When Sr2GaGeP (space group Cmc21) is calculated with HSE, the ρ_calc is 4.30 g/cc and the decomposition energy ΔEd (compound minus competing phases) is 99 meV/atom.
When TiMg3O4 (space group Pm-3m) is calculated with r²SCAN, the ΔEf is -2.8 eV per atom.
When Mg2Al2Se4S (space group P3m1) is calculated with r²SCAN+rVV10, the ρ_calc is 3.69 g/cc, the decomposition energy ΔEd (compound minus competing phases) is 10 meV/atom and the atomization energy per atom is 4.04 eV per atom.
When Ba3Fe3TaSi2O14 (space group P321) is calculated with r²SCAN+U (remark: the magnetic order is undecided), the total magnetic moment per atom is 0.2 μB/atom.
When TiBaTeO6 (space group P312) is calculated with r²SCAN, the total magnetic moment per atom is 0.0 μB/atom.
We ran derived from HSE06, and from the study of doping limits (r²SCAN, against HSE06's band edges) on AgZnInTe3 (space group Cm) and found that its width of the Fermi-level window between the doping limits is 0.87 eV.
When La3MgAl2 (space group P4/mmm) is calculated with r²SCAN, the current spin polarization P (majority minus minority) is 0.00 %, the minimum plasma energy ħω_p over all directions is 2.52 eV, the maximum directional plasma frequency ωp,max is 3.06 eV, the product of bulk resistivity and electron mean free path is 26.1 10⁻¹⁶ Ω m², the resistivity times electron mean free path along the axis where the product is smallest is 19.3 10⁻¹⁶ Ω m² and the worst-axis ρλ product is 31.5 10⁻¹⁶ Ω m².
We ran the study of adsorption in HSE06+D4 (starting from r²SCAN's structures) on a (001)-oriented surface of MgCu2O4 (space group I41/amd) and found that its energy of adsorption of OH from the D4-corrected HSE06 hybrid functional is 1.75 eV.
When Ti3Zr4HfPb8O24 (space group I4mm) is calculated with r²SCANh, the ΔEf is -2.6 eV per atom.
When KHgO3C3N3 (space group P21/c) is calculated with r²SCAN+rVV10, the total magnetic moment per atom is 0.0 μB/atom.
When rhombohedral K2Sn2O3 (space group R-3m) is calculated with the study of doping limits (r²SCAN, against HSE06's band edges), the p-type dopability limit above the valence band edge is -0.71 eV.
We ran rev-vdW-DF2 on Cu(NH3)2(C2N3)2 (space group P21/c) and found that its ρ_calc is 1.79 g/cc and its decomposition energy ΔEd (compound minus competing phases) is 234 meV/atom.
We ran r²SCAN on a (201)-oriented surface of Al2Ir (space group Pnma) and found that its WF is 4.2 eV.
We ran r²SCAN+rVV10 on Al3InAs4 (space group P-43m) and found that its total magnetic moment per atom is 0.0 μB/atom.
We ran r²SCAN0 on MgSr11Ba24O36 (space group Pm) and found that its cell volume per atom is 20 Å³ per atom.
When InTeSe (space group C2/m) is calculated with r²SCAN+rVV10, the area-normalized exfoliation energy is 24.8 meV/Å^2.
We ran r²SCAN+rVV10 on Sn4TeSe3 (space group Pm) and found that its hydrogenic acceptor ionization energy EA is 6.2 meV, its effective Bohr radius of a hydrogenic acceptor is 33.8 Å, its ionisation energy of a hydrogen-like donor is 3.3 meV, its donor Bohr radius is 64.1 Å and its static relative permittivity εr screening a point charge is 33.4.
We ran r²SCAN on a (013)-oriented surface of InNiMg (space group Fddd) (spin polarization neglected) and found that its surface energy γ is 1.1 J m-2.
When Mo4Sm2CaO16 (space group C2/c) is calculated with HSE, the ΔEf is -2.5 eV per atom.
When a (102)-oriented surface of Pd2ScCa (space group P4/mmm) is calculated with r²SCAN, the WF is 3.3 eV.
When Li2GeTe3 (space group Cmc21) is calculated with r²SCAN+rVV10, the total magnetic moment per atom is 0.0 μB/atom.
When Sc2CBi (space group P63/mmc) is calculated with GGA-PBEsol, the cell volume per atom is 18 Å³ per atom.
When the (001) surface of SrSnO2 (space group Pmmn) is calculated with the study of adsorption in HSE06+D4 (starting from r²SCAN+rVV10's structures), the energy of adsorption of CO from the D4-corrected HSE06 hybrid functional is -0.26 eV.
When a (100)-oriented surface of ZnCd2Te2Se (space group Cmc21) is calculated with r²SCAN+rVV10, the ionization potential is 5.7 eV.
When SnHgCu2Te2Se2 (space group C2) is calculated with r²SCAN, the calculated bandgap is 0.0 eV.
When AgCuGa2O4 (space group P-6m2) is calculated with r²SCAN, the total magnetic moment per atom is 0.0 μB/atom.
We ran HSE on CdBeSi2Sb4 (space group I-4) and found that its cell volume per atom is 27 Å³ per atom.
When MgTe (space group F-43m) is calculated with TDDFT on the F centre (PBE0, in an embedded cluster), the mean F-band absorption energy E_abs from time-dependent DFT is 2.12 eV, the position of the lowest-energy component of the F-center band from time-dependent DFT is 2.12 eV and the F-center band splitting (TDDFT) is 0.00 eV.
We ran r²SCAN on Zn17Y2 (space group R-3m) and found that its shear modulus of elasticity is 64 GPa and its elastic modulus (E) is 157 GPa.
When Gd2SCl4 (space group C2/c) is calculated with r²SCAN, the K0 is 51 GPa.
When D022 NbPd3 (space group I4/mmm) is calculated with GGA-PBEsol, the cell volume per atom is 15 Å³ per atom. In experiments on it, the volume is 14.90 Å³/atom (diffraction).
When ScMn2O6 (space group P-31m) is calculated with r²SCAN, the ΔEf is -2.4 eV per atom.